DFT results

Within r2SCAN, MgPt2Ga (P4/mmm) is found to have a magnetic moment of 0.00 μ_B/atom. tetragonal CsV₂Se₂F (P4/mmm, tetragonal) was studied in r2SCAN, where its magnetic moment equals 0.00 μ_B/atom. tetragonal LaWRu₄Ge₃ (I4mm, tetragonal) was studied in r2SCAN, where its K_0 equals 173 GPa. Within PBE, rhombohedral NiMo₂O₇ (R3̄, rhombohedral) is found to have a calculated density of 3.13 g cm⁻³, a signed distance to the hull of all other phases (positive above) of -18 meV per atom and a cohesive energy (E_coh) of 5.67 eV atom⁻¹. Within DD-r2SCANH with spin-orbit coupling, orthorhombic K₂LiGaAs₂ (Ibam, orthorhombic) is found to have a calculated band-gap energy of 2.13 eV. Within r2SCAN+U, tetragonal BaSrCo₂O₅ (P4/mbm, tetragonal) is found to have an average volume per atom of 13.6 Å³ per atom. Within r2SCAN+rVV10, monoclinic niobium triiodide (C2/m, monoclinic) is found to have a formation energy per atom of -0.59 eV atom⁻¹. orthorhombic K₂AuBi (Cmcm, orthorhombic) was studied in r2SCAN with spin-orbit coupling, where its E_inv (r2SCAN, negative for inverted bands) equals 1.27 eV. NaYTc2O6 (R3) was studied in r2SCAN, where its calculated density equals 5.36 g cm⁻³, its signed distance to the hull of all other phases (positive above) equals 77 meV per atom and its cohesive energy (E_coh) equals 5.71 eV atom⁻¹. YMnIn (P-62m) was studied in r2SCAN, where its magnetisation with non-collinear order allowed equals 0.00 T and its energy of the FM state above the lowest magnetic order (collinear or noncollinear) equals 160 meV per magnetic atom. paratellurite (tellurium dioxide) was studied in r2SCAN+U+rVV10, where its average volume per atom equals 14.6 Å³ per atom. Experimentally, it has a volume of 14.66 Å³/atom (diffraction). BaB2Se6 (Cmce) was studied in r2SCAN, where its formation energy per atom equals -0.70 eV atom⁻¹.